Computed values

PdSb (F-43m) | r2SCAN meta-GGA | crystallographic density D_x: 7.170 g/cm³ | average nearest-neighbour interatomic distance: 2.579 Å | lattice parameter along the a axis: 5.957 Å | shortest Pd–X distance (X any atom): 2.579 Å; vs experiment: PdSb (sudburyite, P63/mmc): density = 9.41 g/cm³ (X-ray density)
Mg2HfTiO6 (P4/mmm) | DFT (PBEsol) | crystallographic density D_x: 5.071 g/cm³ | average nearest-neighbour interatomic distance: 2.069 Å | lattice parameter along the a axis: 3.945 Å | c: 7.806 Å | average of the 12 shortest interatomic distances from the Mg site: 2.783 Å
HfGeSi2O8 (P1) | r2SCAN meta-GGA | crystallographic density D_x: 6.066 g/cm³ | average nearest-neighbour interatomic distance: 1.784 Å | lattice parameter along the a axis: 4.904 Å | lattice parameter b: 5.123 Å | c: 9.666 Å
LiMnF4 (I41/amd) | DFT (PBE) (remark: not the ground state) | crystallographic density D_x: 3.246 g/cm³ | average nearest-neighbour interatomic distance: 1.872 Å | lattice parameter along the a axis: 6.299 Å | c: 7.111 Å | average of the 4 shortest interatomic distances from the Mn site: 1.862 Å
rock-salt ScN, -3.6% strain applied along the [110] axis | DFT (PBEsol) | crystallographic density D_x: 4.498 g/cm³ | average nearest-neighbour interatomic distance: 2.201 Å | distance from scandium to the closest atom in its first coordination shell: 2.201 Å | longest Sc–neighbour distance in the first coordination sphere: 2.248 Å | mean lateral strain ε_lat: 0.703 %; vs experiment: unstrained ScN (cubic, Fm-3m): density = 4.21 g/cm³ (theoretical (fully dense) density)
GeBi4Te7 (P-3m1) | rev-vdW-DF2 | crystallographic density D_x: 7.490 g/cm³ | average nearest-neighbour interatomic distance: 3.081 Å | lattice parameter along the a axis: 4.389 Å | c: 23.95 Å | average of the 6 shortest interatomic distances from the Bi site: 3.174 Å; vs experiment: density = 7.638 g/cm³ (trigonal, from X-ray cell), a = 4.36, c = 23.92 Å (powder XRD)
Mo3PdPt2Si3 (P3m1) | DFT (PBE) | crystallographic density D_x: 9.106 g/cm³ | average nearest-neighbour interatomic distance: 2.474 Å | lattice parameter along the a axis: 4.090 Å | c: 10.93 Å | average of the 8 shortest interatomic distances from the Pd site: 2.675 Å
In3As2Sb (Pm) | DFT (PBE) | crystallographic density D_x: 5.358 g/cm³ | average nearest-neighbour interatomic distance: 2.705 Å | lattice parameter along the a axis: 7.772 Å | lattice parameter b: 4.478 Å | c: 10.97 Å | β angle of the conventional unit cell: 90.06 degrees
Al (Fm-3m) | DFT (PBE) | crystallographic density D_x: 2.716 g/cm³ | average nearest-neighbour interatomic distance: 2.857 Å | lattice parameter along the a axis: 4.041 Å | average of the 12 shortest interatomic distances from the Al site: 2.857 Å; vs experiment: density = 2.7 g/cm³ (cubic, 293 K), a = 4.05 Å (298 K, 99.996% purity)
Sc3B5N8 (P3m1) | r2SCAN+D3(BJ) | crystallographic density D_x: 3.115 g/cm³ | average nearest-neighbour interatomic distance: 1.756 Å | lattice parameter along the a axis: 2.670 Å | c: 25.99 Å | first-shell ⟨d⟩ at the Sc site: 2.097 Å
TaN (P63mc) | DFT-LDA | crystallographic density D_x: 12.91 g/cm³ | average nearest-neighbour interatomic distance: 1.956 Å | lattice parameter along the a axis: 3.103 Å | c: 6.014 Å | shortest Ta–X distance (X any atom): 1.956 Å; vs experiment: TaN (hexagonal): density = 13.7 g/cm³ (298 K)
Nb3Sn (P63/mmc) | DFT (PBEsol) | crystallographic density D_x: 8.951 g/cm³ | average nearest-neighbour interatomic distance: 2.843 Å | lattice parameter along the a axis: 5.897 Å | c: 4.896 Å | average of the 12 shortest interatomic distances from the Nb site: 2.958 Å; vs experiment: Nb3Sn (Cr3Si type, Pm-3n): density = 8.95 g/cm³
cubic perovskite CsPbF3 | DFT (PBEsol) | crystallographic density D_x: 5.938 g/cm³ | average nearest-neighbour interatomic distance: 2.602 Å | lattice parameter along the a axis: 4.807 Å | average of the 2 shortest interatomic distances from the F site: 2.403 Å; vs experiment: density = 6 g/cm³, a = 4.8 Å
SiC (P63/mmc) | r2SCAN meta-GGA | crystallographic density D_x: 4.006 g/cm³ | average nearest-neighbour interatomic distance: 2.025 Å | lattice parameter along the a axis: 2.857 Å | c: 4.702 Å | shortest Si–X distance (X any atom): 2.025 Å; vs experiment: SiC (α (hexagonal), P63mc): density = 3.21 g/cm³
TaVN2 (P4/mmm) | DFT-LDA | crystallographic density D_x: 11.50 g/cm³ | average nearest-neighbour interatomic distance: 2.104 Å | lattice parameter along the a axis: 2.987 Å | c: 4.208 Å | average of the 6 shortest interatomic distances from the V site: 2.109 Å
Sr2BiTaO6 (Pmm2) | r2SCAN+rVV10 | crystallographic density D_x: 6.636 g/cm³ | average nearest-neighbour interatomic distance: 2.095 Å | lattice parameter along the a axis: 3.972 Å | lattice parameter b: 7.722 Å | c: 5.394 Å | average of the 6 shortest interatomic distances from the Sr site: 2.686 Å
MoSnS4 (P-6m2) | PBE+D3(BJ) | crystallographic density D_x: 4.883 g/cm³ | average nearest-neighbour interatomic distance: 2.500 Å | lattice parameter along the a axis: 3.367 Å | c: 11.88 Å | average of the 6 shortest interatomic distances from the Mo site: 2.455 Å
Ni (Fm-3m) | DFT (PBEsol) | crystallographic density D_x: 9.408 g/cm³ | average nearest-neighbour interatomic distance: 2.447 Å | lattice parameter along the a axis: 3.460 Å | average of the 12 shortest interatomic distances from the Ni site: 2.447 Å; vs experiment: density = 8.902 g/cm³ (cubic close-packed, 298 K), a = 3.52 Å
VNb2TaSe8 (Cmmm) | DFT (PBE) | crystallographic density D_x: 6.258 g/cm³ | average nearest-neighbour interatomic distance: 2.524 Å | lattice parameter along the a axis: 8.893 Å | lattice parameter b: 8.908 Å | c: 7.031 Å | average of the 3 shortest interatomic distances from the Se site: 2.566 Å
ZnSiO3 (Imm2), started as Cm | r2SCAN meta-GGA | crystallographic density D_x: 5.399 g/cm³ | average nearest-neighbour interatomic distance: 1.827 Å | lattice parameter along the a axis: 2.743 Å | lattice parameter b: 10.85 Å | c: 5.851 Å | shortest Zn–X distance (X any atom): 1.983 Å; vs experiment: ZnSiO3 (amorphous): density = 3.86 g/cm³ (glass)
simple hexagonal Sn | DFT (PBEsol) | crystallographic density D_x: 7.342 g/cm³ | average nearest-neighbour interatomic distance: 3.001 Å | lattice parameter along the a axis: 3.214 Å | c: 3.001 Å | average of the 8 shortest interatomic distances from the Sn site: 3.161 Å; vs experiment: Sn (white (β), I41/amd): density = 7.28 g/cm³ (298 K)
CuAu-ordered GaAs0.5P0.5 (P-4m2) | DFT (PBE) | crystallographic density D_x: 4.569 g/cm³ | average nearest-neighbour interatomic distance: 2.423 Å | lattice parameter along the a axis: 3.980 Å | c: 5.628 Å | average of the 4 shortest interatomic distances from the P site: 2.408 Å
W2PtSi3 (Cm) | r2SCAN meta-GGA | crystallographic density D_x: 12.55 g/cm³ | average nearest-neighbour interatomic distance: 2.537 Å | lattice parameter along the a axis: 8.536 Å | lattice parameter b: 3.111 Å | c: 6.969 Å | β angle of the conventional unit cell: 112.4 degrees
LaMnCu (Imma) | DFT (PBE) (remark: not the ground state) | crystallographic density D_x: 7.417 g/cm³ | average nearest-neighbour interatomic distance: 2.880 Å | lattice parameter along the a axis: 5.448 Å | lattice parameter b: 5.480 Å | c: 7.720 Å | average of the 12 shortest interatomic distances from the Cu site: 2.968 Å